| formula | space group | method | result | experiment |
|---|---|---|---|---|
| SrRu2Sn2 | I4/mmm | PBEsol | mass per unit volume 7.82 g/cc; electronic DOS g(E_F) 0.42 per eV per atom | - |
| LiEr3SiS7 | P63 | r2SCAN+rVV10 | mass per unit volume 5.48 g/cc; E_hull (compound itself excluded from the hull) -18 meV per atom | - |
| SrMgNiH4 | No. 198 | HSE06 | theoretical band gap E_g 2.8 eV | - |
| AgPb2InS4 | P2/m | r²SCAN | net magnetic moment μ 0.0 μB per atom | - |
| WZ GaAs | - | HSE06+D3 | atomic volume 22 Å³/atom | GaAs (F-43m): volume 22.59 Å³/atom (diffraction) |
| ordered Ga0.75Al0.25 | No. 8 | r2SCAN+rVV10 | formation energy 0.0 eV/atom | - |
| YGaGe | No. 156 | r²SCAN | mass per unit volume 6.08 g/cc; electronic DOS g(E_F) 0.127 per eV per atom | - |
| Ag2BaSe2 | No. 164 | r2SCAN+rVV10 with independent particles and r2SCAN+rVV10's gap | electronic contribution to the relative permittivity at the independent-particle level 7.58; spread in the absorption edge across light polarizations 0.15 eV | - |
| Li2Mg2TeO6 | No. 12 | HSE06 | theoretical band gap E_g 5.1 eV | - |
| NbMnSi | P-62m | r²SCAN | degree of spin polarization of the current 0.0 %; smallest principal value of the plasma frequency tensor 1.79 eV; plasma frequency maximized over polarization directions 1.83 eV; electron mean free path–resistivity product λρ_0 28.5 10⁻¹⁶ Ω m²; ρλ along the best axis 27.6 10⁻¹⁶ Ω m²; worst-axis ρλ product 29.0 10⁻¹⁶ Ω m² | - |
| RbAg3S2 | P-3m1 | r2SCAN+rVV10 | mass per unit volume 4.88 g/cc; E_hull (compound itself excluded from the hull) 31 meV per atom; cohesive energy 3.21 eV/atom | - |
| CsHgNbTe4 | No. 82 | r²SCAN | atomic volume 40 Å³/atom | - |